Calculated properties

We ran r2SCAN on a two-dimensional crystal of Sn2TaSSe5 and found that its calculated VBM–CBM gap is 0.00 eV.
We ran HSE06@PBE on a (001)-oriented surface of ZrNF in #14 (7.9 Å slab) and found that its calculated VBM–CBM gap is 2.39 eV.
When a (110)-oriented surface of CoPtGeSi in #99 (9.3 Å slab) is calculated with vdW-DF-C09, the calculated VBM–CBM gap is 0.00 eV.
When a two-dimensional crystal of GaCrS2Br2 in #25 (2-layer stack) is calculated with PBEsol, the calculated VBM–CBM gap is 0.35 eV.
When a (110)-oriented surface of SnCoAg2 in #216 (6.7 Å slab) is calculated with PBEsol, the calculated VBM–CBM gap is 0.00 eV.
When TiS in #187 is calculated with PW91, the calculated VBM–CBM gap is 0.00 eV.
When a (100)-oriented surface of CaSrH4 in #31 (9.3 Å slab) is calculated with PBE0@PBE, the calculated VBM–CBM gap is 4.80 eV.
We ran HSE06@PBE on NbLi4KO5 in #2 and found that its calculated VBM–CBM gap is 6.13 eV.
We ran PBEsol on TiO2 in P6222 and found that its calculated VBM–CBM gap is 3.43 eV. In experiments on TiO2 (anatase, I41/amd), the band gap is 3.21 eV (powder, UV-vis diffuse reflectance).
When SnSi2CGe2 in #44 is calculated with rev-vdW-DF2 (remark: doubtful: so small a gap may close between the k-points), the calculated VBM–CBM gap is 0.04 eV.
We ran HSE06 on a (100)-oriented surface of OsSbSe in #14 (11.7 Å slab) and found that its calculated VBM–CBM gap is 0.53 eV.
We ran RPBE on the (001) surface of Sr in Fm-3m (18.0 Å film) and found that its calculated VBM–CBM gap is 0.00 eV. In the lab, bulk Sr (Fm-3m) shows a band gap of 0 eV (a metal, no gap).
We ran HSE06 on a (11-20)-oriented surface of CdMgSTe in #160 (8.6 Å slab) and found that its calculated VBM–CBM gap is 2.77 eV.
We ran PBEsol on a (100)-oriented surface of MnCdS2 in #31 (4.1 Å slab) and found that its calculated VBM–CBM gap is 1.08 eV. In experiments on bulk Mn0.5Cd0.5S (alloy), the optical gap is 2.24 eV (powder, direct-gap plot, (αhν)^2, diffuse reflectance Tauc plot).
We ran HSE06@PBE on a (110) thin film of SrS (thickness ≈ 8 Å, Sn substituted for the outermost Sr) and found that its calculated VBM–CBM gap is 1.76 eV.
When ReW2NbS8 in #25 is calculated with LDA+SOC, the calculated VBM–CBM gap is 0.00 eV.